DFT results

Task: estimate the r²SCAN result for MnP-type WP (-0.75% strain applied along the [010] axis).
Answer: cell parameter a 5.747 Å, length of lattice vector b 3.245 Å, c-axis length 6.218 Å, volumetric mass density 12.30 g/cm3, mean NN distance 2.463 Å and minimum first-shell distance around W 2.463 Å
In the lab, WP (MnP-type orthorhombic, Pnma) shows a = 5.722, b = 3.243, c = 6.211 Å (300 K, Pnma setting, powder X-ray diffraction, on the paper's own axes). In the lab, unstrained WP (MnP type, Pnma) shows a density of 12.06 g/cm³ (direct density measurement).

Q: What does PBEsol give for BaInVF6 (space group P3m1) (spins parallel)?
A: The cell parameter a is 5.750 Å, the c-axis length is 4.608 Å, the volumetric mass density is 5.249 g/cm3 and the mean NN distance is 2.119 Å.

Task: estimate the r²SCAN result for intermetallic W$_{2}$CoIr (space group Pmma, orthorhombic) ((010) biaxial strain, ε = -2.25%).
Answer: cell parameter a 4.295 Å, length of lattice vector b 10.97 Å, c-axis length 4.619 Å, volumetric mass density 18.88 g/cm3, mean NN distance 2.625 Å and minimum first-shell distance around Co 2.597 Å

Q: What does HSE06 give for Cd$_{2}$HgSe$_{2}$Te (space group Cm, monoclinic)?
A: The cell parameter a is 14.76 Å, the length of lattice vector b is 4.455 Å, the c-axis length is 6.283 Å, the volumetric mass density is 6.315 g/cm3, the mean NN distance is 2.693 Å and the lattice angle β of the conventional cell is 115.2 degrees.